Computed values

r2SCAN run on triclinic LiGeTe2 (space group P-1) finished: mean atomic volume = 29.3 Å³ per atom
r2SCAN run on orthorhombic SrMgAg2 (space group Pnma) finished: mean atomic volume = 25.5 Å³ per atom
r2SCAN run on orthorhombic La2ZnO4 (space group Cmce) finished: mean atomic volume = 14.0 Å³ per atom
r2SCAN run on monoclinic LiBaAlF6 (space group P21/c) finished: mean atomic volume = 12.8 Å³ per atom; vs experimental value: volume = 12.84 Å³/atom (296 K, diffraction)
r2SCAN run on cubic TaTc (space group Pm-3m) finished: mean atomic volume = 15.9 Å³ per atom; vs experimental value: volume = 15.96 Å³/atom (diffraction)
r2SCAN run on monoclinic Ca3LaAu2 (space group P21/m) finished: mean atomic volume = 29.4 Å³ per atom
r2SCAN run on orthorhombic Mn2Co3Si (space group Cmmm) finished: mean atomic volume = 11.1 Å³ per atom
PBEsol run on monoclinic Hf2Ti2N3 (space group C2/m) finished: mean atomic volume = 11.8 Å³ per atom